ordered Zr0.5Ti0.5N (#65)
functional: r2SCAN
longest distance from Ti to its first shell of neighbours: 2.245 Å

demicheleite-(Cl) (BiSCl) (Pnma), +2% uniaxial strain along [010]
functional: PBE+D3(BJ)
lattice constant a: 7.759 Å
lattice constant b: 4.067 Å
lattice constant c: 9.618 Å
density: 6.050 g/cm³
mean distance to the nearest neighbour: 2.725 Å
shortest distance from S to its first shell of neighbours: 2.627 Å
experiment: BiSCl (Pnma): a = 7.751, b = 3.995, c = 9.992 Å (diffraction, on the paper's own axes); unstrained BiSCl (Pnma): density = 6.04 g/cm³ (298 K, X-ray)

CrGaF5 (Immm), +1.5% biaxial strain in the (010) plane
functional: PBEsol
net moment: 0.57 μB/atom

berndtite (SnS2) (#164), (0001) plane strained biaxially by -1.6%
functional: GW (G₀W₀@LDA)
computed band gap: 2.18 eV
experiment: unstrained SnS2 (2H polytype, hexagonal layered, P-3m1): band gap = 2.48 eV (single crystal, 0 K, FTIR optical absorption)

ScSbSTe2 (#8)
functional: PBEsol
density: 5.469 g/cm³
mean distance to the nearest neighbour: 2.745 Å
lattice constant a: 19.91 Å
lattice constant b: 3.974 Å
lattice constant c: 7.031 Å
β of the conventional cell: 97.56 °

ordered NiIn0.5Al1.5 (#42)
functional: PBEsol
density: 5.864 g/cm³
mean distance to the nearest neighbour: 2.506 Å
lattice constant a: 4.978 Å
lattice constant b: 8.587 Å
lattice constant c: 8.298 Å
mean distance from the Ni site to its 10 nearest neighbours: 2.528 Å

LaHfNO2 (#51)
functional: r2SCAN
density: 8.623 g/cm³
mean distance to the nearest neighbour: 2.149 Å
lattice constant a: 5.924 Å
lattice constant b: 3.973 Å
lattice constant c: 5.947 Å
mean distance from the Hf site to its 6 nearest neighbours: 2.077 Å

kesterite-type Cu2HgSnSe4, (001) plane strained biaxially by -2%
functional: SevenNet-l3i5 (machine-learned potential)
volume: 25.2 Å³/atom
experiment: unstrained Cu2HgSnSe4 (I-42m): volume = 24.25 Å³/atom (diffraction)

MoReS4, two-dimensional crystal
functional: WC
work function: 4.51 eV

La2Ti2O5S (P4/mmm)
functional: MACE-MPA-0 (machine-learned potential)
elastic constant C44: 10.04 GPa

ordered W0.5Mo0.5O2 (#187), (0001) plane strained biaxially by +1%
functional: PBE+D3(BJ)
strain normal to the (0001) plane: -0.331 %

ordered CdS0.25Se0.5Te0.25 (#6), (001) plane strained biaxially by +1%
functional: PBEsol
energy relative to the unstrained cell: 1.027 meV/atom
mean in-plane stress, positive in tension: 0.688 GPa

rhombohedral Sb, uniaxially strained by -0.75% along [0001]
functional: PBE
energy relative to the unstrained cell: 0.199 meV/atom
uniaxial stress, positive in tension: -0.234 GPa

BiI (Pm-3m)
functional: PBE
mean Fermi velocity: 7.791 10⁵ m/s

VSSe, two-dimensional crystal, isotropic in-plane strain of +0.5%
functional: PBE+U
net moment: 0.33 μB/atom

ordered W0.5Mo0.5Te2 (#11), (001) plane strained biaxially by +0.8%
functional: PBE+D3(BJ)
density of states within about 0.4 eV of the Fermi level: 0.337 states/eV per atom
energy relative to the unstrained cell: 1.571 meV/atom
mean in-plane stress, positive in tension: 1.289 GPa

Mg2CdZn3O6 (#156)
functional: PBE
bulk modulus: 153 GPa

FeCr2S4 (#227), at 5 GPa
functional: PBEsol
net moment: 0.77 μB/atom
experiment: FeCr2S4 (spinel, Fd-3m) at ambient pressure: saturation moment per atom = 0.214 μB

CdInAlO4 (#74), (001) plane strained biaxially by +3%
functional: HSE06@PBE
computed smallest direct gap: 2.657 eV

ordered In0.4Sc0.6N (#71)
functional: PBEsol
density: 6.137 g/cm³
mean distance to the nearest neighbour: 2.246 Å
lattice constant a: 3.229 Å
lattice constant b: 4.553 Å
lattice constant c: 16.00 Å
mean distance from the In site to its 6 nearest neighbours: 2.305 Å

WMoO6 (Pm), +3.6% biaxial strain in the (001) plane
functional: r2SCAN+rVV10
computed band gap: 2.12 eV

Hf3Co4Ni2Si6 (F222), +0.5% biaxial strain in the (001) plane
functional: PBEsol
density of states within about 0.4 eV of the Fermi level: 0.631 states/eV per atom
energy relative to the unstrained cell: 0.801 meV/atom
mean in-plane stress, positive in tension: 1.944 GPa

CdCl2 (#166)
functional: PET-OMAD-S+D3(BJ) (machine-learned potential)
volume: 23.4 Å³/atom
experiment: volume = 24.94 Å³/atom (diffraction)

MnP-type NiSi, +2% equibiaxial strain in (001), other strain components zero
functional: PBEsol
density of states within about 0.2 eV of the Fermi level: 0.285 states/eV per atom

Na2AgSn (#194)
functional: LAK
density of states within about 0.2 eV of the Fermi level: 0.525 states/eV per atom

rutile-type SiO2
functional: MACE-MPA-0 (machine-learned potential)
energy relative to the P41212 structure: 205.8 meV/atom

ordered W0.5Mo0.5N (#156), +1.5% equibiaxial strain in (11-20), other strain components zero
functional: SevenNet-0 (machine-learned potential)
energy relative to the unstrained cell: 11.30 meV/atom
mean in-plane stress, positive in tension: 9.688 GPa

monoclinic WO3 (#14), uniaxially strained by -1.6% along [001]
functional: PBE
remark: doubtful: the cells may differ in a second way, such as a distortion that only some of them made, so their differences needn't come from the stated change
mean electron mass: 0.41 m_e
experiment: unstrained WO3 (P21/c): electron mass = 0.9 m_e (298 K, approximate value)

TlInS2-II (#166)
functional: HSE06@PBE
computed band gap: 0.99 eV
experiment: TlInS2 (monoclinic layered, C2/c): band gap = 2.23 eV (300 K, optical measurements)

Nb4VN5 (#139)
functional: r2SCAN
density of states within about 0.2 eV of the Fermi level: 0.466 states/eV per atom
spin polarisation near the Fermi level: 18.58 %
largest spin moment on one atom: 1.458 μB

SbPbS2 (#194)
functional: AM05
density of states within about 0.2 eV of the Fermi level: 0.339 states/eV per atom

alpha-Pt2Si, (001) plane strained biaxially by -0.5%
functional: PBEsol
strain normal to the (001) plane: 0.643 %